First-principles data

formula & symmetry & system & functional & remark & atomic volume [Å^3/atom] & observed \\
\hline
zinc-blende SiGe & #216 & - & DFT-r2SCAN & - & 21.3 & - \\
B2 WMo & - & initialized in the P4/mmm phase & DFT-r2SCAN & - & 15.7 & - \\
CsRbSnI6 & F-43m & - & DFT-PBE & - & 47.5 & - \\
Ag₂Cu₂Al & #71 & -2.4% (100) biaxial strain & EAM (force field) & - & 14.9 & - \\
BaSrHf₂O₆ & #225 & - & DFT-PBEsol & - & 14.0 & - \\
TaBi₂SbO₁₀ & #99 & - & WC & doubtful: it relaxed to a cell whose proportions differ from the given one's by over 8% & 22.4 & - \\
hawleyite (cadmium sulfide) & - & - & MACE-MPA-0 (machine-learned potential) & - & 26.3 & volume = 24.81 Å³/atom (diffraction) \\
RbGa3 & I-4m2 & +1.2% biaxial strain in the (100) plane & DFT-PBE & - & 26.6 & - \\
HfZr2GeO8 & Pmm2 & - & SevenNet-0+D3(BJ) (machine-learned potential) & - & 11.0 & - \\
GaAlN2 & P3m1 & P3m1 order with 50% unlike pairs & DFT (LDA) & - & 10.9 & - \\
CSi₅ & #164 & - & DFT-PBEsol & - & 16.5 & - \\
Ni₈GeSi₇ & #8 & - & DFT-PBE & - & 12.4 & - \\
InGa₄P₅ & #160 & - & GFN1-xTB (tight binding) & - & 23.0 & - \\
TaAl12 & Im-3 & - & PET-OMat-S (machine-learned potential) & - & 17.3 & - \\
Ta₂VN₃ & #174 & - & MACE-MPA-0 (machine-learned potential) & - & 10.5 & - \\
Co₄GeSi₃ & #146 & +3% (0001) biaxial strain & GFN1-xTB (tight binding) & - & 11.9 & - \\